First-principles data

Compound & Space group & System & Functional & Remark & Result & measured \\
\hline
monoclinic Cd1 H2 O4 Ti1 & No. 6 & - & PBEsol & - & hole effective mass (harmonic mean over directions) 1.076 m0 & - \\
tetragonal ordered Ca$_{0.5}$Sr$_{0.5}$ZrO$_{3}$ & No. 123 & - & PBEsol & - & unit-cell edge length a 4.117 Å; lattice parameter c 8.233 Å; density 4.832 g/cm^3; average nearest-neighbour interatomic distance 2.224 Å; shortest center-to-vertex distance in the O coordination polyhedron 2.042 Å; longest O–X distance (X = first-shell neighbor) 2.075 Å & - \\
orthorhombic Ag3 Cu3 Sn2 & No. 25 & (001) in-plane biaxial strain of -1% & PBEsol & doubtful & E(ε) − E(0) 1.231 meV/atom & - \\
TiSi2-type titanium digermanide & - & - & PET-OMat-S (machine-learned potential) & - & volume per atom 16.2 Å³ per atom & volume = 15.97 Å³/atom (diffraction) \\
GeBi2S2Te2 & - & sheet, +3.2% uniaxial strain in its plane, at right angles to a shortest lattice vector, other dimensions held & r2SCAN & - & computed direct band gap 1.120 eV & - \\
MoSi2-type Au$_{2}$Al & - & [001] axis strained uniaxially by -3% & EAM (force field) & - & frequency of the lowest Γ-point optical mode (negative values denote imaginary frequencies) 94.36 cm⁻¹ & - \\
Nb2 S8 Ta1 V1 & - & two-dimensional structure, biaxial strain ε$_{∥}$ = +1.2% & PBE & - & net magnetization 0.15 μB per atom & - \\
hexagonal As1 Cl2 Cs1 Sr2 & No. 187 & - & PW91 & - & C13 9.53 GPa; C33 47.47 GPa; C44 8.33 GPa & - \\
orthorhombic Al3 O9 Sc2 Y1 & No. 65 & at 4 GPa & PBE & - & longest Al–X distance (X = first-shell neighbor) 1.852 Å; volumetric change -2.112 % & - \\
monoclinic Be3 Co1 F9 Na1 & No. 9 & - & r2SCAN & - & maximum spin magnetic moment on a single atom 2.790 Bohr magnetons & - \\
Si5Ge3Sn2 & R3m & -1.2% uniaxial strain along [0001] & r2SCAN & - & N(E) within ~0.2 eV of E$_{F}$ 0.021 states/eV per atom; E(ε) − E(0) 1.712 meV/atom; uniaxial stress σ (positive in tension) -1.838 GPa & - \\
B2 MgPd & - & - & PBE & doubtful & average Fermi velocity 6.189 10⁵ m/s & - \\
NbSe2 & - & sheet, +2.4% uniaxial strain in its plane, at right angles to a shortest lattice vector & PBEsol & - & average nearest-neighbour interatomic distance 2.586 Å; vertical height h between the lowest and highest atoms 3.323 Å; shortest center-to-vertex distance in the Nb coordination polyhedron 2.586 Å; longest Nb–X distance (X = first-shell neighbor) 2.604 Å; lateral strain ε$_{lat}$ (in-plane) -0.800 % & - \\
monoclinic ordered AlTe$_{0.25}$Se$_{0.375}$S$_{0.375}$ & No. 8 & -2.25% biaxial strain parallel to (100), zero out-of-plane strain & r2SCAN+D3(BJ) & - & average nearest-neighbour interatomic distance 2.399 Å; shortest center-to-vertex distance in the Al coordination polyhedron 2.321 Å; longest Al–X distance (X = first-shell neighbor) 2.598 Å & - \\
orthorhombic Ag1 Pt1 Ta3 W3 & No. 47 & - & LDA & - & formation enthalpy 0.05 eV per atom & - \\
VHfAs2Cl2 & P2/m & at 0.5 GPa & rVV10 & - & N(E) within ~0.2 eV of E$_{F}$ 0.467 states/eV per atom; spin polarisation near the Fermi level 31.54 %; maximum spin magnetic moment on a single atom 0.953 Bohr magnetons & - \\
cubic ScPb2TaO6 & Fm-3m & - & PBE & - & computed direct band gap 2.567 eV & - \\
cubic Co4 Ti1 W1 & No. 216 & - & PW91 & doubtful: it includes the strain energy of another functional's geometry & formation enthalpy -0.12 eV per atom & - \\
orthorhombic Se3 Sn1 Zn2 & No. 71 & - & MACE-MPA-0 (machine-learned potential) & - & formation enthalpy -0.39 eV per atom & - \\
InP (indium phosphide) & - & - & revPBE & - & computed direct band gap 0.447 eV & band gap = 1.35 eV (sphalerite, at Γ) \\
orthorhombic Nb1 O10 Sb1 Ta2 & No. 38 & - & PET-MAD-S 1.6 (machine-learned potential) & - & volume per atom 17.0 Å³ per atom & - \\
tetragonal Cu3 Mg1 Pd1 V3 & No. 99 & lattice fixed to that of V$_{3}$PdCu$_{3}$Zn & revPBE & - & N(E) within ~0.2 eV of E$_{F}$ 0.617 states/eV per atom & - \\
orthorhombic Hf1 O4 W1 & No. 65 & - & r2SCAN & - & N(E) within ~0.2 eV of E$_{F}$ 0.726 states/eV per atom & - \\
monoclinic As1 Lu1 Sb1 & No. 5 & - & vdW-DF-cx & - & N(E) within ~0.4 eV of E$_{F}$ 0.271 states/eV per atom & - \\